- ordered Hf₀.₅Ti₀.₅O₂ (Cmmm, No. 65): HSEsol calculated band gap 3.70 eV; vs experiment: Hf0.5Ti0.5O2 (orthorhombic, Pbcn): optical gap 3.42 eV (film, as deposited, indirect allowed transition, XPS Hf:Ti 0.48:0.52, optical absorption)
- ordered BaZr₀.₅Ti₀.₅O₃ (P4/mmm, No. 123): PBEsol calculated band gap 1.87 eV; vs experiment: BaZr0.5Ti0.5O3 (alloy, Pm-3m): band gap 3.3 eV (diffuse reflectance)
- ordered Cd₀.₂Zn₀.₈Se (I-4m2, No. 119), +0.75% [110]/[001] shear strain: PBEsol calculated band gap 0.99 eV; vs experiment: Cd0.2Zn0.8Se (alloy, zincblende, F-43m): band gap 2.37 eV (film, 300 K, spectroscopic ellipsometry)
- ZrTiS3Se (P3m1): rev-vdW-DF2 calculated band gap 0.00 eV
- Li5PS4Cl2 (Amm2): rev-vdW-DF2 calculated band gap 2.53 eV
- lanthanum manganite (LaMnO₃) (R-3c, No. 167): WC calculated band gap 0.00 eV; vs experiment: LaMnO3 (Jahn-Teller distorted perovskite, Pnma): band gap 1.5 eV (single crystal, reflectance with Kramers-Kronig analysis)
- CaHg₂Sb₂ (I4/mmm, No. 139), at 2 GPa: PBEsol calculated band gap 0.00 eV
- MgNiS₂ (Fd-3m, No. 227), in the MnNiS₂ lattice: rVV10 calculated band gap 0.00 eV
- LiMgF₃ (Pm-3m, No. 221): HSE06@PBE calculated band gap 5.63 eV
- ordered InSe₀.₇₅S₀.₂₅, two-dimensional structure, under an in-plane biaxial strain of +1.6%: HSE06@PBE calculated band gap 1.97 eV
- HBr phase III (Cmc21): PBEsol+D3(BJ) calculated band gap 4.47 eV
- In6P2As3Sb (P3m1), +2% biaxial strain in the (0001) plane: PBEsol calculated band gap 0.00 eV
- ordered Hg₀.₅Zn₀.₅Se₀.₂₅S₀.₂₅Te₀.₅ (Pmm2, No. 25): SCAN (remark: doubtful: so small a gap may close between the k-points) calculated band gap 0.04 eV
- YLuO₃ (P-3m1, No. 164), in the LaLuO₃ lattice: RPBE calculated band gap 3.96 eV
- CuAu-ordered Ga₀.₅Al₀.₅N, -2% isotropic strain within the (001) plane: GW (G0W0 from PBE) calculated band gap 4.21 eV
- LiSnN (P6₃mc, No. 186): PBEsol calculated band gap 0.90 eV
- TiPt3SSe7 (P3m1): LDA calculated band gap 0.00 eV
- ordered Mg₀.₅Hg₀.₂₅Zn₀.₂₅O (Imm2, No. 44): PBE calculated band gap 0.00 eV
- bct Sn (I4/mmm): PBEsol+SOC calculated band gap 0.00 eV; vs experiment: Sn (α, Fd-3m): band gap 0.0 eV (0 K)
- ordered Ge₀.₅Si₂.₅N₄ (Pm, No. 6), -0.8% isotropic strain within the (010) plane: HSE06@PBE calculated band gap 5.60 eV
- boron nitride (BN), two-dimensional structure: LDA (VWN) calculated band gap 4.56 eV
- AgIn (C2/m): revPBE calculated band gap 0.00 eV
- YLuTa₂O₈ (C2, No. 5), +2.4% isotropic strain within the (001) plane: HSE06@PBE calculated band gap 6.13 eV
- KLaTi₂O₆ (I-42m, No. 121): GW (G0W0 from PBEsol) calculated band gap 3.50 eV
- LiHgC₁₂ (P6/mmm, No. 191): r²SCAN (remark: doubtful: it relaxed to a cell whose proportions differ from the given one's by over 8%) calculated band gap 0.00 eV
- GeBiGaSe₄ (I-4m2, No. 119), at 4 GPa: r²SCAN calculated band gap 0.00 eV
- Zn₂Al₃ (C2/m, No. 12), +2% biaxial strain parallel to (100), zero out-of-plane strain: PBEsol calculated band gap 0.00 eV
- ScYGaN₃ (P3m1, No. 156): GW (G0W0 from PBE) calculated band gap 1.58 eV
- ordered MgTi₀.₅Hf₀.₅O₃ (R3, No. 146): GW (G0W0 from PBEsol) calculated band gap 6.09 eV
- ordered KSn₀.₅Ge₀.₅Cl₃ (Pm, No. 6), +1.5% isotropic strain within the (100) plane: HSE06@PBE calculated band gap 3.83 eV
- AlIn3P2As2 (Pm): r²SCAN calculated band gap 1.01 eV
- Mg2SSe (P-4m2), +2.4% biaxial strain in the (001) plane: PBE calculated band gap 2.70 eV